First-principles data

crystal	space group	system	experiment	method	V/N [Å³/atom]
Bi2Se3 (bismuth(III) selenide)	R-3c, no. 167	-	Bi2Se3 (R-3m): volume = 28.38 Å³/atom (diffraction)	SCAN+rVV10	31.0
NaInSi	P4/nmm, no. 129	-	-	PET-OMAD-S (machine-learned potential)	24.4
La4Sc	R-3m, no. 166	at 0.5 GPa	-	PET-MAD-S 1.6 (machine-learned potential)	33.3
Ba2Li3Ge	R-3m	-	-	AM05	28.3